Simulation summary

Within PET-MAD-S 1.6+D3(BJ) (machine-learned potential), H$_{8}$N$_{2}$IBr (space group P4mm) is found to have a Voigt–Reuss–Hill shear modulus of 8.88 GPa, an isotropic Young's modulus in the Voigt–Reuss–Hill (VRH) scheme of 22.27 GPa, a mixing enthalpy with respect to P4/nmm H$_{4}$NI and P4/nmm H$_{4}$NBr of 4.493 meV atom⁻¹ and a Poisson's ratio ν$_{H}$ in the Hill approximation of 0.254.
BaCuTe$_{2}$ (barium copper telluride) (space group P4/nmm) was studied in DFT-r2SCAN, where its calculated band gap E$_{g}$ equals 0.00 eV.
A neutral missing zirconium atom in tetragonal ZrOS (space group P4/nmm) (pure-element reservoirs, 24-atom supercell) was studied in DFT-HSE06 (remark: doubtful: it includes the strain energy of another functional's geometry), where its ΔE$_{f}$ equals 12.23 eV.
Within DFT (LDA), the (100) surface of Ir-Co compound IrCo$_{2}$ (space group C2/m) (8.9-Å-thick slab) is found to have an average DOS within approximately ±0.2 eV of the Fermi level of 1.378 states/eV per atom, a degree of spin polarisation around E$_{F}$ of -19.56 % and a maximum site-projected spin moment of 1.864 μB.
Within DFT-HSE06, a neutral missing magnesium atom in Mg$_{2}$Pb$_{3}$S$_{4}$Se (space group C2/m) (pure-element reservoirs, 30-atom supercell) (remark: doubtful: it includes the strain energy of another functional's geometry) is found to have a ΔE$_{f}$ of 4.22 eV.
Within DFT-PBEsol, Ag2UF8 (space group I4/mmm, No. 139) is found to have a heat of formation of -2.38 eV per atom.
Within DFT-HSE06, Pd$_{4}$Si (palladium silicide) (space group Fdd2) is found to have a heat of formation of -0.57 eV per atom.
Barium on the strontium site in SrMg$_{4}$Ge$_{3}$ (strontium magnesium germanide) (space group P4/mmm) (1/4 substitution) was studied in DFT-r2SCAN, where its average DOS within approximately ±0.4 eV of the Fermi level equals 0.133 states/eV per atom.
Within r2SCAN+rVV10, the (010) surface of Ca$_{2}$HfPbO$_{6}$ (calcium hafnium lead oxide) (space group P2$_{1}$/c) (5.8-Å-thick slab) is found to have an ionization potential (IP) of 5.78 eV.
Hafnium on the niobium site in Ti-Nb-Ru compound Ti$_{3}$Nb$_{2}$Ru$_{5}$ (space group P$\bar{1}$) (1/6 substitution) was studied in DFT-r2SCAN, where its length of lattice vector a equals 3.097 Å, its b-axis lattice constant equals 6.947 Å, its c-axis length equals 6.983 Å, its average distance from the impurity site to the 14 nearest atoms equals 2.904 Å and its ΔV/V (per-atom volumes) equals 0.556 %.
As measured, WMoS2Se2 (alloy, P63/mmc) has an optical gap of 1.74 eV (nanostructure, UV-Vis absorbance). WMoS2Se2 (space group Pmn21) was studied in optB88-vdW, where its calculated max. energy gap near E$_{F}$ equals 0.950 eV and its calculated HOMO-LUMO gap equals 0.950 eV.
RhSeSO$_{8}$ (space group Cm) was studied in r2SCAN-L (remark: doubtful: it includes the strain energy of another functional's geometry), where its mixing enthalpy with respect to C2/m RhS$_{2}$O$_{8}$ and C2/m RhSe$_{2}$O$_{8}$ equals 2.427 meV atom⁻¹.
Within DFT-PBEsol, silver on the cadmium site in CdIn$_{2}$O$_{4}$ (cadmium indium oxide) (space group I4$_{1}$/amd) (1/4 substitution) is found to have a substitutional energy of 3.14 eV.
Within DFT-r2SCAN, ZnAlSbTe (11$\bar{2}$0) (space group R3m) (4.3-Å-thick slab) is found to have a surface energy γ of 0.40 J/m^2.
Within rVV10, tantalum on the niobium site (site 1 of 2) in ZrNb$_{2}$MoS$_{8}$ (zirconium niobium molybdenum sulfide) (space group P3m1) (1/6 substitution) is found to have an average DOS within approximately ±0.4 eV of the Fermi level of 0.427 states/eV per atom, a degree of spin polarisation around E$_{F}$ of -7.00 % and a maximum site-projected spin moment of 0.299 μB.
Al$_{2}$S$_{2}$Te (space group I4$_{1}$md) was studied in MS0, where its hole effective mass (harmonic mean over directions) equals 1.881 m_0.
Within DFT-HSE06, the (010) surface of W2Si (space group Fddd) (4.2 Å film) is found to have a calculated band gap E$_{g}$ of 0.00 eV.
Tl$_{3}$CoCl$_{5}$ (thallium cobalt chloride) (space group I4/mcm) was studied in PBEsol+DMFT, where its largest local d moment surviving at long times in the paramagnet equals 2.868 μB and its highest instantaneous on-site magnetic moment of the d electrons equals 2.893 μB.
Ti$_{3}$SiC (001) (space group Pnma) (17.6-Å-thick slab) was studied in HISS, where its calculated band gap E$_{g}$ equals 0.00 eV.
A neutral missing copper atom (13-fold site) in Hf-Cu compound Hf$_{5}$Cu$_{3}$ (space group P4/mmm) (32-site supercell, μ_Hf at the Hf-rich limit) was studied in DFT-r2SCAN, where its ΔE$_{f}$ equals 1.06 eV.
Within r2SCAN+D4, a neutral missing rubidium atom (next to 4 As, 2 Cs, 4 Cu and 5 Rb) in CsRb$_{3}$Cu$_{2}$As$_{2}$ (cesium rubidium copper arsenide) (space group Pm) (32-atom supercell) is found to have a total spin magnetic moment of the cell of 1 μB and a maximum site-projected spin moment of 0.052 μB.
Within r2SCAN+rVV10+SOC, a neutral missing selenium atom (site 5 of 5) in In$_{8}$TeS$_{2}$Se$_{5}$ (space group P3m1) (pure-element reservoirs, 48-atom supercell) (remark: doubtful: it includes the strain energy of another functional's geometry) is found to have a ΔE$_{f}$ of 2.63 eV.
A 2D slab of NbMoS$_{2}$Se$_{2}$ (space group C2/m) (2-layer) was studied in DFT-r2SCAN, where its average DOS within approximately ±0.2 eV of the Fermi level equals 0.482 states/eV per atom.
Nickel on the vanadium site in HfV$_{2}$H$_{4}$ (hafnium vanadium hydride) (space group I4$_{1}$/a) (25% Ni doping) was studied in DFT-PBEsol, where its average DOS within approximately ±0.4 eV of the Fermi level equals 0.459 states/eV per atom.
Within DFT-HSE06, SnGe$_{7}$Te$_{4}$ (space group Cm) is found to have an average DOS within approximately ±0.4 eV of the Fermi level of 0.121 states/eV per atom.
Within r2SCAN+D3(BJ)-ATM, the (010) surface of Mg$_{2}$ZnO$_{3}$ (magnesium zinc oxide) (space group Ama2) (11.9-Å-thick slab) is found to have a surface energy γ of 1.01 J/m^2.
Within DFT-PBEsol, the (110) surface of Ca-Ru-Ga compound CaRu$_{2}$Ga$_{3}$ (space group Cmcm) (18.1-Å-thick slab) is found to have a surface energy γ of 1.50 J/m^2.
V substituting for Ta (site 2 of 2) in Ta2W3S8Se2 (space group P1) (1 in 4) was studied in rVV10, where its substitutional energy equals 0.60 eV.
Within r2SCAN-L, the (10-11) surface of D019 WIr3 (space group P63/mmc) (16.1 Å film) (remark: doubtful: it includes the strain energy of another functional's geometry) is found to have a surface energy γ of 3.13 J/m^2.
Mercury on the silver site in Ag$_{2}$SiTe$_{3}$ (space group Cm) (1/12 substitution) was studied in WC (remark: doubtful: it includes the strain energy of another functional's geometry), where its substitutional energy equals 0.15 eV.
Within DFT-PBEsol, the La-Ru-Al-Ga compound La$_{4}$Ru$_{4}$AlGa (space group C2) is found to have a calculated band gap E$_{g}$ of 0.00 eV.
Bismuth on the silicon site in IrPtSi (iridium platinum silicide) (space group F$\bar{4}$3m) (1/8 substitution) was studied in r2SCAN+SOC, where its substitutional energy equals 4.79 eV.